## MnRh5Cu2 (I4/mmm), +0.8% biaxial strain in the (100) plane
HSEsol results
calculated band gap: 0.0 eV

## Zn₃STe₂ (C222, no. 21)
HSE06 results
calculated band gap: 1.2 eV

## ZnBa₃As₂O (P4/mmm, no. 123)
PBE0 results
calculated band gap: 1.8 eV

## Au2InGaSe2Te2 (C2)
PBEsol results
remark: doubtful: the gap is so narrow that the bands may be crossed or inverted
calculated band gap: 0.0 eV

## Ba2ZrTaO6 (Fm-3m)
HSE06 results
calculated band gap: 0.0 eV

## ordered In₀.₈₇₅Ga₀.₁₂₅Te₀.₃₇₅Se₀.₆₂₅ (P3m1, no. 156)
PBEsol+D3 results
remark: doubtful: the gap is so narrow that the bands may be crossed or inverted
calculated band gap: 0.1 eV

## ordered Hf₀.₈Ti₀.₂Se₁.₆Te₀.₄ (P3m1, no. 156)
vdW-DF-C09 results
calculated band gap: 0.0 eV

## C₁₂H₁₄N₄O₆Zn (P-1, no. 2)
r2SCAN results
calculated band gap: 2.7 eV

## nickel digermanide (NiGe₂) (C2/m, no. 12), uniaxial strain ∥ [100]: +3%, transverse dimensions constant
r2SCAN results
calculated band gap: 0.0 eV

## bcc Fe (Im-3m), +3% biaxial strain in the (110) plane
PBEsol+SOC results
calculated band gap: 0.0 eV
experiment: unstrained Fe (Im-3m): band gap = 0 eV (a metal, no gap)

## rutile-type tantalum dioxide, uniaxial strain ∥ [100]: +2.25%
vdW-DF3-opt1 results
calculated band gap: 0.0 eV
experiment: TaO2 (P42/mnm): band gap = 0.3 eV (film, spectroscopic ellipsometry)

## AuPO₂ (Pm, no. 6)
PBEsol+D3 results
calculated band gap: 0.3 eV

## Rh₂ScYbTe₂ (P-4m2, no. 115), (001)-plane biaxial strain: -1%
r2SCAN results
remark: 4f levels left out
calculated band gap: 0.0 eV

## Au₂USi₂ (I4/mmm, no. 139)
HSE06 results
calculated band gap: 0.0 eV
experiment: band gap = 0 eV (a metal, no gap)

## SnCuNa₂Cl₆ (R3, no. 146)
optB86b-vdW results
calculated band gap: 0.0 eV

## PbHgCu₂SeTe₃ (Cm, no. 8), fixed Cu₂HgGeSeTe₃ cell
rev-vdW-DF2 results
calculated band gap: 0.0 eV

## Pd₄Mo₄VTi₃ (P-1, no. 2)
HSE12s results
calculated band gap: 0.0 eV

## Hf2VSe4Te2 (C2/m), at 1.5 GPa
r2SCAN+D3(BJ) results
calculated band gap: 0.0 eV

## inverse perovskite InTi₃N, uniaxial strain ∥ [001]: -1.6%
r2SCAN results
calculated band gap: 0.0 eV

## C₂H₁₂B₂N₂ (P2₁/c, no. 14)
HSE06+D3 results
calculated band gap: 7.6 eV

## CaAu2GeS2Se2 (C2), -2.4% biaxial strain in the (100) plane
vdW-DF-cx results
calculated band gap: 1.3 eV

## carbon oxysulfide (COS) (R3m, no. 160)
DD-RSH-CAM results
calculated band gap: 8.3 eV

## KTaO3 (Pm-3m), +0.5% biaxial strain in the (110) plane
HSE06 results
calculated band gap: 3.5 eV
experiment: unstrained KTaO3 (perovskite, Pm-3m): band gap = 3.5 eV (approximate)

## SnRaLiNaSe₄ (I-4, no. 82)
HSE06 results
calculated band gap: 3.0 eV

## C₈H₈Br₄ (P2₁/c, no. 14)
TPSSh results
calculated band gap: 4.3 eV

## PtTaSe₄ (P-3m1, no. 164)
v2-sregTM results
calculated band gap: 0.0 eV

## α-cristobalite germania, applied [100]–[001] shear of +1.2%
r2SCAN results
calculated band gap: 4.1 eV
experiment: unstrained GeO2 (rutile, P42/mnm): band gap = 4.68 eV (10 K, optical absorption)

## ZnPb₂F₆ (I4/mmm, no. 139), fixed Ba₂ZnF₆ cell
LDA results
calculated band gap: 3.8 eV

## ordered SnS₁.₅Se₀.₅ (C2/m, no. 12)
HSE06+D3(BJ) results
calculated band gap: 1.5 eV

## HgPb₂Se₂Te (Cm, no. 8)
r2SCAN results
calculated band gap: 0.3 eV

## Mg2AgCl5 (Cmcm)
HSE06 results
calculated band gap: 4.6 eV

## calcium ferrite-type CaAl₂O₄ (Pnma, no. 62), P = 16 GPa
r2SCAN results
calculated band gap: 5.5 eV